## Zr₂LaNaO₆ (I4̄2m)
SevenNet-0 (machine-learned potential) results
formation energy: -3.14 eV per atom

## MgGeN2 (R-3m), +1.6% uniaxial strain along [0001], other dimensions held
PBE+D2 results
theoretical band gap: 2.14 eV
expt.: MgGeN2 (Pna21): band gap 4.28 eV (film, optical transmittance)

## CuCa₂ (Pnma)
PBEsol results
lattice constant a: 5.942 Å
lattice constant b: 4.107 Å
lattice constant c: 14.26 Å
density: 2.743 g/cm³
mean distance to the nearest neighbour: 2.796 Å
shortest distance from Ca to its first shell of neighbours: 2.939 Å

## rubidium lead bromide (Pm3̄m), in the RbCdBr₃ lattice
r2SCAN results
hole mass (harmonic mean over directions): 0.063 m_e

## TiSc₃N₄ (Pm3̄m), uniaxial strain ε = +1% along [111]
PBEsol results
theoretical band gap: 0.00 eV

## AsI3 (R-3), +2% uniaxial strain along [1-100]
LDA results
mean electron effective mass: 0.73 electron masses

## Pd2Ni2GeSi (P-6m2)
PET-OMat-S (machine-learned potential) results
formation energy: -0.30 eV per atom

## MoWSe₄, 2D slab
PBE results
remark: without LO-TO splitting
highest zone-center phonon frequency: 331 cm⁻¹

## AlInS₃ (P6₃/mmc)
PBEsol results
remark: without LO-TO splitting
highest zone-center phonon frequency: 450 cm⁻¹

## GaAlCu₂S₄ (I4̄)
PBE+D3(BJ) results
mean electron effective mass: 0.18 electron masses

## Al₃Cu₂Ir (Fmm2)
SevenNet-l3i5 (machine-learned potential) results
remark: doubtful: it relaxed to a cell whose proportions differ from the given one's by over 8%
volume: 14.2 Å³ per atom

## HgTe (P3221), +0.5% biaxial strain in the (0001) plane
SevenNet-0 (machine-learned potential) results
volume: 33.3 Å³ per atom
expt.: unstrained HgTe (F-43m): volume 33.85 Å³/atom (diffraction)

## Zn₃Hg₃Cd₂S₈ (P3m1)
PBE results
lattice constant a: 4.068 Å
lattice constant c: 26.94 Å
density: 5.503 g/cm³
mean distance to the nearest neighbour: 2.458 Å

## VFeAs₂ (Pmn2₁)
PBEsol results
density of states within about 0.2 eV of the Fermi level: 0.797 states/eV per atom
spin polarisation near the Fermi level: 2.01 %
largest spin moment on one atom: 1.763 μB

## Si7Ge3Sn4 (Imm2), +1.5% uniaxial strain along [010]
GFN1-xTB (tight binding) results
volume: 25.3 Å³ per atom

## Na5MnO5 (C2/c), spins ferromagnetic
r2SCAN results
net magnetic moment: 0.18 μB per atom